Calculated properties

Within an optimally tuned hybrid, Ca3BN3 (No. 123) is found to have a computed band gap Eg of 1.70 eV.
Ca2TlCl5 (No. 63) was studied in hybrid DFT (HSE06), where its computed band gap Eg equals 5.40 eV.
Ta4Ti3Sr2O18 (No. 14) (start: r²SCAN) was studied in GW (G0W0@r²SCAN), where its computed band gap Eg equals 5.00 eV.
CdAg6Br8 (No. 225) was studied in hybrid DFT (HSE06), where its computed band gap Eg equals 2.14 eV.
Within hybrid DFT (HSE06), SrGa2Br6 (P42/m) is found to have a computed band gap Eg of 4.52 eV.
Sc5SeS4 (No. 166) was studied in r²SCAN+rVV10, where its computed band gap Eg equals 0.00 eV.
Sb2Se2S (No. 166) was studied in hybrid DFT (HSE06), where its computed band gap Eg equals 0.13 eV. Measurements on Sb2Se2S (alloy, Pnma) find a band gap of 1.25 eV (nanostructure, optical absorption).
delafossite CuLaO2 was studied in r²SCAN+rVV10, where its computed band gap Eg equals 2.69 eV.
CuLa3GeSe7 (No. 173) was studied in HSEsol, where its computed band gap Eg equals 2.13 eV. Experiment gives it a band gap of 2.0 eV (hexagonal, approximate value).
Within r²SCAN+rVV10, InHf3N (No. 221) is found to have a computed band gap Eg of 0.00 eV.
Within hybrid DFT (HSE06), BaSiF6 (No. 216) is found to have a computed band gap Eg of 10.10 eV.
Within DFT-PBEsol, rock-salt ScAs (No. 225) is found to have a computed band gap Eg of 0.00 eV. In the lab, it shows a band gap of 0 eV (metallic, no gap).
Sc7La8CaO24 (No. 2) was studied in hybrid DFT (HSE06), where its computed band gap Eg equals 0.26 eV.
Within r²SCANh, Cd7HgAg16Si8S32 (No. 8) is found to have a computed band gap Eg of 2.07 eV.
Within DFT (r2SCAN), ScFeCo2 (R-3m) is found to have a computed band gap Eg of 0.00 eV.
Within hybrid DFT (HSE06), Zn2SnSiN4 (Pmn21) is found to have a computed band gap Eg of 2.56 eV.
Within hybrid DFT (HSE06), GdCrTeO6 (P-31c) is found to have a computed band gap Eg of 4.53 eV.
Within hybrid DFT (HSE06), GaPrBa2S5 (No. 69) (remark: 4f levels left out) is found to have a computed band gap Eg of 2.49 eV.
Within r²SCANh, ZnCu16GeB14Se32 (No. 82) (without spin polarization) is found to have a computed band gap Eg of 1.56 eV.
Within QSGW, CdHg3Se4 (No. 31) is found to have a computed band gap Eg of 0.45 eV.
Within hybrid DFT (HSE06), Zr3O4Te2 (No. 139) is found to have a computed band gap Eg of 1.44 eV.
InSbS3 (No. 62) was studied in r²SCAN+rVV10, where its computed band gap Eg equals 1.66 eV.
Within DD-r²SCANH with spin-orbit coupling, HgCa2Se3 (No. 15) is found to have a computed band gap Eg of 1.26 eV.
Within G0W0 with spin-orbit coupling, NaNb2O8As (No. 14) is found to have a computed band gap Eg of 4.92 eV.
V2HgO6 (No. 60) was studied in DFT (r2SCAN), where its computed band gap Eg equals 2.35 eV.
Cd4GeS6 (Cc) was studied in hybrid DFT (HSE06), where its computed band gap Eg equals 2.44 eV. Experiment gives Cd4GeS6 (Cc) a band gap of 2.49 eV (single crystal, direct, photocurrent quantum yield spectra).
chalcopyrite AgInS2 (I-42d) was studied in hybrid DFT (HSE06), where its computed band gap Eg equals 1.48 eV. Experimentally, it has a band gap of 1.87 eV (chalcopyrite, direct).
Al (P63/mmc) was studied in DFT (r2SCAN), where its computed band gap Eg equals 0.00 eV. In the lab, Al (Fm-3m) shows a band gap of 0 eV (a metal, no gap).
Within r²SCANh, zinc-blende GeSi (F-43m) is found to have a computed band gap Eg of 1.18 eV. Experiment gives Si0.5Ge0.5 (alloy, amorphous) an optical gap of 1.45 eV (film, hydrogenated a-Si,Ge:H, about 50 at.% Ge, glow discharge, Tauc plot).
ZrTl2Te3 (No. 11) was studied in hybrid DFT (HSE06), where its computed band gap Eg equals 0.24 eV.
Within r²SCAN+rVV10, Sn2La2O7 (No. 11) is found to have a computed band gap Eg of 2.92 eV. In experiments on Sn2La2O7 (pyrochlore, Fd-3m), the band gap is 4.3 eV.
Cu3Er3Sb4 (No. 220) was studied in hybrid DFT (HSE06) (remark: 4f levels left out), where its computed band gap Eg equals 0.66 eV.